SrAu3Ge (P4/nmm): calculated and measured properties

Lattice constant c
- calculated, r2SCAN meta-GGA: 5.542 Å
- expt.: 5.494 Å (295 K, diffraction)

Volume
- calculated, DFT (PBEsol): 21.51 Å³/atom
- calculated, SevenNet-0 (machine-learned potential): 23.18 Å³/atom
- calculated, HSE06 hybrid DFT: 22.36 Å³/atom
- calculated, DFT (PBE): 22.82 Å³/atom
- calculated, r2SCAN meta-GGA: 22.14 Å³/atom
- expt.: 21.52 Å³/atom (110 K, diffraction)
- expt.: 21.61 Å³/atom (173 K, diffraction)

Lattice constant a
- calculated, r2SCAN meta-GGA: 6.32 Å
- expt.: 6.264 Å (173 K, diffraction)
- expt.: 6.264 Å (P4/nmm superstructure of CeMg2Si2 type, 298 K)